DFT results

According to PBE, a Si_Ge[0] center in GeSi₂N₄ in P2₁/m (28-atom cell) has a theoretical maximum gap around the Fermi energy of 3.603 eV and a theoretical energy gap between occupied and unoccupied states of 3.603 eV.
At the HSE06 level, a Sb_Se center (site 2 of 2) in ordered SrSe₀.₅S₀.₅ in P4/nmm (25% Sb) (remark: doubtful: the moment doesn't fit the electron count, so bands are partly filled on this k-mesh) shows a theoretical maximum gap around the Fermi energy of 0.904 eV, a theoretical energy gap between occupied and unoccupied states of 0.000 eV, a net spin magnetization integrated over the cell of 0.555 Bohr magnetons and a largest on-site spin moment of 0.221 Bohr magnetons.
According to PBE0, VTaO₅ in Pmm2 has a theoretical maximum gap around the Fermi energy of 2.985 eV and a theoretical energy gap between occupied and unoccupied states of 2.985 eV.
According to rVV10, orthorhombic antimony triselenide has a theoretical maximum gap around the Fermi energy of 0.754 eV and a theoretical energy gap between occupied and unoccupied states of 0.754 eV. In experiments on Sb2Se3 (Pnma), the band gap is 1.2 eV (orthorhombic).
According to r²SCAN, an Oᵢ[0] center in Zn₄CdMgO₆ in Cm (24-atom cell) has a theoretical maximum gap around the Fermi energy of 1.334 eV and a theoretical energy gap between occupied and unoccupied states of 1.334 eV.
According to HSE06, a F_O center in HgCaOS in P6₃mc (under +1.6% of biaxial strain in the (0001) plane (on the ordered crystal's own axes), 25% F) has a theoretical maximum gap around the Fermi energy of 0.288 eV and a theoretical energy gap between occupied and unoccupied states of 0.000 eV.
According to PBE, wurtzite magnesium telluride in P6₃mc (under -0.5% of biaxial strain in the (0001) plane) has a theoretical maximum gap around the Fermi energy of 2.374 eV and a theoretical energy gap between occupied and unoccupied states of 2.374 eV. As measured, unstrained MgTe (β, wurtzite, P63mc) has a band gap of 3.49 eV (direct).
According to PBE0@PBE, ordered W₀.₇₅Mo₀.₂₅Se₂ in Pmm2 has a theoretical maximum gap around the Fermi energy of 2.057 eV and a theoretical energy gap between occupied and unoccupied states of 2.057 eV.
At the PBE0 level, Ba3Hf2SnO9 in P4/mmm shows a theoretical maximum gap around the Fermi energy of 5.060 eV and a theoretical energy gap between occupied and unoccupied states of 5.060 eV.
According to PBE, a Cd_Ga[0] center in cadmium gallate spinel (28-atom cell) has a theoretical maximum gap around the Fermi energy of 0.990 eV and a theoretical energy gap between occupied and unoccupied states of 0.000 eV. In experiments on undoped CdGa2O4 (Fd-3m), the band gap is 3.5 eV (powder, diffuse reflectance).
According to PBE0, β-silicon nitride has a theoretical maximum gap around the Fermi energy of 6.622 eV and a theoretical energy gap between occupied and unoccupied states of 6.622 eV. Measurements on Si3N4 (amorphous) find a band gap of 5.0 eV (stoichiometric).
According to PBEsol+U, FeCrO₃ in R-3 has a theoretical maximum gap around the Fermi energy of 1.796 eV and a theoretical energy gap between occupied and unoccupied states of 1.796 eV. In the lab, FeCrO3 (alloy, R-3c) shows a band gap of 1.67 eV (diffuse reflectance at room temperature).
According to PBE+D3, a neutral S vacancy in LuNaSSe in I41md (32-atom cell) has a theoretical maximum gap around the Fermi energy of 1.447 eV and a theoretical energy gap between occupied and unoccupied states of 0.118 eV.
At the PBE level, Na6MnCl8 in Fm-3m shows a theoretical maximum gap around the Fermi energy of 2.567 eV and a theoretical energy gap between occupied and unoccupied states of 2.567 eV.
At the PBE+D3(BJ) level, a neutral Se vacancy (site 5 of 7) in W4Se7Te in P3m1 (36-atom cell) shows a theoretical maximum gap around the Fermi energy of 0.554 eV and a theoretical energy gap between occupied and unoccupied states of 0.554 eV.
According to r2SCAN+D3(BJ), a Si_Ga center in AlGa₂N₃ in Imm2 (1 in 10) has a theoretical maximum gap around the Fermi energy of 3.088 eV and a theoretical energy gap between occupied and unoccupied states of 0.000 eV. When AlGa2N3 (alloy, P63mc) is measured, the band gap is 4.09 eV (film, photoluminescence peak).